DFT results

Formula  Symmetry  System  Method  Remark  top zone-centre optical mode [cm-1]  lab value
ordered Sc0.5In0.5N  R-3m, No. 166  under an applied pressure of 2 GPa  r2SCAN meta-GGA  without LO-TO splitting  608  -
CdI2-type MgI2  P-3m1, No. 164  under biaxial strain of +1.2% in the (0001) plane  PBE+D3(BJ)  without LO-TO splitting  259  -
ordered CdSe0.25S0.25Te0.5  P4/mmm, No. 123  -  PET-OMat-S (machine-learned potential)  without LO-TO splitting  142  -
corderoite (Hg3S2Cl2)  I2_13, No. 199  under an applied pressure of 2 GPa  PET-OMAD-S (machine-learned potential)  without LO-TO splitting  320  -
Al2CuNi  P4/mmm, No. 123  -  PET-OMat-S (machine-learned potential)  without LO-TO splitting  346  -
WTi  Cmmm, No. 65  +3% [010] uniaxial strain  GGA-PBE  without LO-TO splitting  226  -
Au2Ti  I4/mmm, No. 139  under biaxial strain of +1.6% in the (001) plane  MACE-MPA-0 (machine-learned potential)  without LO-TO splitting  198  -
Cu2TaZr  Pmma, No. 51  -  PET-OMat-S (machine-learned potential)  without LO-TO splitting  260  -
PtSe2  -  two-dimensional crystal, at the lattice parameters of HfSe2  r2SCAN meta-GGA  without LO-TO splitting  229  -
Nb2Zr2C3N  R-3m  -  PET-MAD-S 1.6 (machine-learned potential)  without LO-TO splitting  637  -
GeSiO4  Cmmm  -  CHGNet 0.3.0 (machine-learned potential)  without LO-TO splitting  816  -
ScLaO3  P3m1, No. 156  -  GGA-PBE  without LO-TO splitting  566  -
hexagonal La2O3  -  applied [1-100]–[11-20] shear of +2.25%  PET-OMAD-S (machine-learned potential)  without LO-TO splitting  361  unstrained La2O3 (P-3m1): highest zone-centre phonon = 408 cm⁻¹ (single crystal, Raman spectroscopy)
Sr2NaSiI  P4mm, No. 99  applied [100]–[001] shear of +6.75%  r2SCAN meta-GGA  without LO-TO splitting  275  -
cubic PbCsF3  -  +0.5% [001] uniaxial strain  CHGNet 0.3.0+D3(BJ) (machine-learned potential)  without LO-TO splitting  204  -
CaRb2H2Cl2  P4/mmm, No. 123  -  SevenNet-l3i5+D3(BJ) (machine-learned potential)  without LO-TO splitting  979  -